Simulation summary

PbPtSr [P2_13] was studied in DFT-r2SCAN, where its lattice parameter a equals 7.120 angstrom, its crystal density equals 9.016 g/cc, its mean nearest-neighbour (NN) spacing equals 2.850 angstrom, its minimum first-shell distance around Pt equals 2.694 angstrom and its longest Pt–neighbour distance in the first coordination sphere equals 2.694 angstrom.
Fe2Pt5Ni3 [C2/m] (+2% uniaxial strain along [010]) was studied in DFT-PBEsol, where its lattice parameter a equals 8.362 angstrom, its unit-cell parameter b equals 3.741 angstrom, its c-axis lattice parameter equals 8.421 angstrom, its crystal density equals 15.93 g/cc, its mean nearest-neighbour (NN) spacing equals 2.604 angstrom and its minimum first-shell distance around Ni equals 2.588 angstrom.
Within DFT-r2SCAN, AgCu2SbSe4 [I-42m] is found to have a lattice parameter a of 5.849 angstrom, a c-axis lattice parameter of 11.30 angstrom, a crystal density of 5.780 g/cc and a mean nearest-neighbour (NN) spacing of 2.459 angstrom.
Within DFT-r2SCAN, Cs2F6Ir [Fm-3m] (under biaxial strain of +3% in the (111) plane) is found to have a lattice parameter a of 9.106 angstrom, a crystal density of 5.044 g/cc, a mean nearest-neighbour (NN) spacing of 2.230 angstrom, a minimum first-shell distance around Cs of 3.175 angstrom, a longest Cs–neighbour distance in the first coordination sphere of 3.295 angstrom and a lattice strain perpendicular to the (111) planes of -2.952 %.
Within DFT-r2SCAN, zinc-blende InN (at p = 15 GPa) is found to have a lattice parameter a of 4.855 angstrom, a crystal density of 7.479 g/cc, a mean nearest-neighbour (NN) spacing of 2.102 angstrom, a minimum first-shell distance around In of 2.102 angstrom, a longest In–neighbour distance in the first coordination sphere of 2.102 angstrom and a volumetric strain of -8.433 %. In experiments on InN (3C, F-43m) at ambient pressure, a = 4.98 Å (298 K). In experiments on InN (cubic, F-43m) at ambient pressure, the density is 6.97 g/cm³ (X-ray).
La2P [I4/mmm] (under biaxial strain of -0.75% in the (001) plane) was studied in DFT-r2SCAN, where its lattice parameter a equals 4.359 angstrom, its c-axis lattice parameter equals 17.13 angstrom, its crystal density equals 6.301 g/cc, its mean nearest-neighbour (NN) spacing equals 3.107 angstrom, its minimum first-shell distance around La equals 3.082 angstrom and its longest La–neighbour distance in the first coordination sphere equals 3.201 angstrom.
Within DFT-r2SCAN, Cu8Ge [I4/mmm] is found to have a lattice parameter a of 7.615 angstrom, a c-axis lattice parameter of 3.684 angstrom, a crystal density of 9.033 g/cc and a mean nearest-neighbour (NN) spacing of 2.520 angstrom.
MoSeTe [Pm] was studied in r²SCAN+D3(BJ), where its lattice parameter a equals 6.075 angstrom, its unit-cell parameter b equals 3.392 angstrom, its c-axis lattice parameter equals 13.57 angstrom, its crystal density equals 7.189 g/cc, its mean nearest-neighbour (NN) spacing equals 2.625 angstrom and its β angle of the conventional unit cell equals 91.55 deg.
Within DFT-PBEsol, AuKO8S2 [P-1] is found to have a lattice parameter a of 4.251 angstrom, a unit-cell parameter b of 5.048 angstrom, a c-axis lattice parameter of 8.770 angstrom, a crystal density of 4.121 g/cc and a mean nearest-neighbour (NN) spacing of 1.639 angstrom.
Within r²SCAN+D3(BJ), HfZrS3Se [Cm] is found to have a lattice parameter a of 13.50 angstrom, a unit-cell parameter b of 3.676 angstrom, a c-axis lattice parameter of 6.360 angstrom, a crystal density of 5.303 g/cc, a mean nearest-neighbour (NN) spacing of 2.558 angstrom and a β angle of the conventional unit cell of 118.1 deg.
Within DFT-r2SCAN, Au2GaSn2 [Cmc2_1] (uniaxial strain ε = +2.4% along [010]) is found to have a lattice parameter a of 4.269 angstrom, a unit-cell parameter b of 13.33 angstrom, a c-axis lattice parameter of 8.507 angstrom, a crystal density of 9.616 g/cc, a mean nearest-neighbour (NN) spacing of 2.685 angstrom and a minimum first-shell distance around Ga of 2.626 angstrom.
Within DFT-r2SCAN, Au6BiIn5 [R32] (uniaxial strain ε = +3% along [1-100]) is found to have a lattice parameter a of 7.675 angstrom, a c-axis lattice parameter of 16.70 angstrom, a crystal density of 11.81 g/cc, a mean nearest-neighbour (NN) spacing of 2.802 angstrom, a minimum first-shell distance around Bi of 2.971 angstrom and a longest Bi–neighbour distance in the first coordination sphere of 3.005 angstrom.
Within DFT-r2SCAN, Hf2S [P6_3/mmc] (uniaxial strain ε = -2.4% along [1-100]) is found to have a lattice parameter a of 3.328 angstrom, a c-axis lattice parameter of 11.80 angstrom, a crystal density of 11.23 g/cc, a mean nearest-neighbour (NN) spacing of 2.613 angstrom, a minimum first-shell distance around S of 2.613 angstrom and a longest S–neighbour distance in the first coordination sphere of 2.629 angstrom. In the lab, unstrained Hf2S (P63/mmc) shows a = 3.37, c = 11.79 Å (X-ray diffraction) and a density of 11 g/cm³ (x-ray).
Within HSE06+D3, C10H22Cl4Se2Sn [C2/c] is found to have a lattice parameter a of 9.232 angstrom, a unit-cell parameter b of 11.86 angstrom, a c-axis lattice parameter of 17.16 angstrom, a crystal density of 2.027 g/cc, a mean nearest-neighbour (NN) spacing of 1.305 angstrom and a β angle of the conventional unit cell of 102.0 deg. In experiments on it, a = 9.186, b = 11.811, c = 17.178 Å (single crystal, 120 K, single-crystal X-ray diffraction, on the paper's own axes).
Within DFT-r2SCAN, BW2 [I4/mcm] is found to have a lattice parameter a of 5.559 angstrom, a c-axis lattice parameter of 4.761 angstrom, a crystal density of 17.09 g/cc, a mean nearest-neighbour (NN) spacing of 2.382 angstrom, a minimum first-shell distance around W of 2.382 angstrom and a longest W–neighbour distance in the first coordination sphere of 3.039 angstrom. When it is measured, a = 5.56, c = 4.74 Å (CuAl2 type (C16)) and the density is 17.09 g/cm³.
Within DFT-r2SCAN, S3Sc2Y [P-3m1] (uniaxial strain ε = -2% along [11-20]) is found to have a lattice parameter a of 3.756 angstrom, a c-axis lattice parameter of 9.312 angstrom, a crystal density of 4.065 g/cc, a mean nearest-neighbour (NN) spacing of 2.629 angstrom, a minimum first-shell distance around S of 2.605 angstrom and a longest S–neighbour distance in the first coordination sphere of 2.742 angstrom.
Within DFT-PBEsol, Ag2Mn [C2/m] is found to have a lattice parameter a of 8.999 angstrom, a unit-cell parameter b of 3.931 angstrom, a c-axis lattice parameter of 5.659 angstrom, a crystal density of 9.470 g/cc, a mean nearest-neighbour (NN) spacing of 2.759 angstrom and a β angle of the conventional unit cell of 108.5 deg.
Within DFT-PBEsol, ZnN2O6 [Pa-3] is found to have a lattice parameter a of 7.495 angstrom, a crystal density of 2.988 g/cc, a mean nearest-neighbour (NN) spacing of 1.354 angstrom, a minimum first-shell distance around O of 1.259 angstrom and a longest O–neighbour distance in the first coordination sphere of 1.259 angstrom.
Within DFT-r2SCAN, AgAu4Ba2Sb3 [P-4m2] is found to have a lattice parameter a of 4.849 angstrom, a c-axis lattice parameter of 11.06 angstrom, a crystal density of 9.809 g/cc and a mean nearest-neighbour (NN) spacing of 2.932 angstrom.
AlNi2Ti [P4/mmm] was studied in DFT-r2SCAN, where its lattice parameter a equals 2.966 angstrom, its c-axis lattice parameter equals 5.769 angstrom, its crystal density equals 6.292 g/cc and its mean nearest-neighbour (NN) spacing equals 2.543 angstrom. As measured, AlNi2Ti (DO3, Fm-3m) has a density of 6.38 g/cm³.
Within DFT-r2SCAN, Al4AsGa4PSb6 [Cm] (at p = 6 GPa) is found to have a lattice parameter a of 28.27 angstrom, a unit-cell parameter b of 4.119 angstrom, a c-axis lattice parameter of 7.131 angstrom, a crystal density of 5.056 g/cc, a mean nearest-neighbour (NN) spacing of 2.496 angstrom and a minimum first-shell distance around Sb of 2.555 angstrom.
Within DFT-PBEsol, Co5Si3U [P4/mmm] (under biaxial strain of +0.75% in the (001) plane) is found to have a lattice parameter a of 3.878 angstrom, a crystal density of 9.174 g/cc, a mean nearest-neighbour (NN) spacing of 2.371 angstrom, a minimum first-shell distance around Si of 2.266 angstrom, a longest Si–neighbour distance in the first coordination sphere of 2.554 angstrom and a lattice strain perpendicular to the (001) planes of -3.956 %.
BaAgBi [P63/mmc] (+3% biaxial strain in the (11-20) plane) was studied in DFT-PBEsol, where its lattice parameter a equals 5.011 angstrom, its c-axis lattice parameter equals 9.396 angstrom, its crystal density equals 7.564 g/cc, its mean nearest-neighbour (NN) spacing equals 3.116 angstrom, its minimum first-shell distance around Ba equals 3.658 angstrom and its longest Ba–neighbour distance in the first coordination sphere equals 3.785 angstrom. Experiment gives unstrained BaAgBi (P63/mmc) a = 4.949, c = 9.132 Å (powder XRD).
Within DFT-HSE06, O4S3Y4 [Amm2] (at p = 4.5 GPa) is found to have a lattice parameter a of 8.032 angstrom, a unit-cell parameter b of 3.723 angstrom, a c-axis lattice parameter of 11.85 angstrom, a crystal density of 4.835 g/cc, a mean nearest-neighbour (NN) spacing of 2.242 angstrom and a minimum first-shell distance around Y of 2.167 angstrom.